* wurtzite MgO: HSE06@PBE calculated band gap 5.0 eV; vs experiment: MgO (Fm-3m): band gap = 7.77 eV
* InGaPSb [Pm]: mBJ calculated band gap 0.5 eV
* rhombohedral Al₃GaP₂As₂ [R3m, no. 160]: GW (G0W0 from PBE) calculated band gap 2.0 eV
* alpha2-Ti₃Al: PBEsol calculated band gap 0.0 eV; vs experiment: band gap = 0 eV (metallic, no gap)
* WCoAl [P3112], (0001) surface, 8.5 Å film: r2SCAN calculated band gap 0.0 eV
* trigonal LaLuO₃ (lanthanum lutetium oxide) [P3m1, no. 156]: PBEsol calculated band gap 4.0 eV; vs experiment: LaLuO3 (perovskite, Pnma): optical gap = 5.6 eV
* CaHF [F-43m], (110) surface, 7.7 Å film: HSE06@PBE calculated band gap 5.0 eV
* trigonal Al₃PAsSb [P3m1, no. 156]: HSE06+D3(BJ) calculated band gap 1.3 eV
* w-BN [P63mc], (11-20) surface, 12.8 Å film: LDA calculated band gap 3.9 eV; vs experiment: bulk BN (phase not stated): band gap = 5.8 eV (298 K)
* monoclinic KAgSiO₃ [C2/c, no. 15], (001) face, t_film = 5.0 Å: PBE0@PBE calculated band gap 4.8 eV
* WS2 [P63/mmc], sheet, 1 layer: r2SCAN+rVV10 calculated band gap 2.0 eV; vs experiment: WS2 (P63/mmc): optical gap = 2.1 eV (monolayer)
* WMo intermetallic, (001) surface slab, ~9 Å slab cut parallel to the {110} planes of the cubic parent structure: LDA calculated band gap 0.0 eV
* trigonal CoNi₂Al₃ intermetallic [P-3m1, no. 164], (10-10) face, t_film = 14.0 Å: r2SCAN+rVV10 calculated band gap 0.0 eV
* tetragonal Y₃Al₂ intermetallic [P4₂/mnm, no. 136], (100) face, t_film = 8.2 Å: PBE calculated band gap 0.0 eV
* monoclinic Si₂CSn [Cm, no. 8]: PBE calculated band gap 0.0 eV
* rhombohedral Si₅CGe₄ [R3m, no. 160], (11-20) face, t_film = 3.8 Å: LDA calculated band gap 0.6 eV
* AlSb, (110) film, about 13 Å thick, with N for the outermost Sb: HSE06 (remark: doubtful: the step to a band edge, which was taken from another method's bands, may not hold here) calculated band gap 0.0 eV
* monoclinic LiPS₃ [C2/m, no. 12], (110) face, t_film = 5.6 Å: PBE0@PBE calculated band gap 4.0 eV
* orthorhombic BaCl2 [Pnma]: HSE06@PBE calculated band gap 6.4 eV
* trigonal TiS₂ (titanium sulfide) [P-3m1, no. 164]: PBEsol calculated band gap 0.0 eV; vs experiment: band gap = 0.2 eV (approximate, degenerate semiconductor)
* rocksalt CaSe, (110) face, t_film = 12.5 Å: PBE0@PBE calculated band gap 3.7 eV; vs experiment: bulk CaSe (Fm-3m): band gap = 3.85 eV
* rhombohedral NiSnAs₂ (nickel tin arsenide) [R3m, no. 160]: PBE calculated band gap 0.0 eV
* orthorhombic GaAl₂As₃ (gallium aluminum arsenide) [Imm2, no. 44], (100) face, t_film = 8.1 Å: HSE06@PBE calculated band gap 1.8 eV
* orthorhombic SnGePCl [Pmn2₁, no. 31]: PBE+D2 calculated band gap 0.9 eV
* rhombohedral AlRu intermetallic [R-3m, no. 166]: r2SCAN calculated band gap 0.0 eV; vs experiment: AlRu (Pm-3m): band gap = 0 eV (metallic, no gap)
* ZrGeO4, (001) film, about 10 Å thick, with S for the outermost O: r2SCAN calculated band gap 1.5 eV
* Ge2P2Te [P-3m1], sheet, 2 layers: optB88-vdW calculated band gap 0.0 eV
* triclinic InGa₄As₂P₃ [P1, no. 1]: PBEsol calculated band gap 1.0 eV
* tetragonal Mg₂Ni intermetallic [I4/mcm, no. 140], (101) face, t_film = 5.9 Å: LDA calculated band gap 0.0 eV
* rhombohedral Cs₄CdAsP [R3m, no. 160], (11-20) face, t_film = 15.5 Å: HSE06@PBE calculated band gap 1.0 eV
* orthorhombic TiNbSi₂ (titanium niobium silicide) [Cmmm, no. 65], (010) face, t_film = 6.7 Å: PBEsol calculated band gap 0.0 eV
* wolframite-type ScNbO₄ [P2/c, no. 13], (001) face, t_film = 5.1 Å: HSE06 calculated band gap 4.3 eV; vs experiment: ScNbO4 (P2/c): optical gap = 4.8 eV (from a fit with excitons, not a Tauc plot, at room temperature, by diffuse reflectance, on a powder)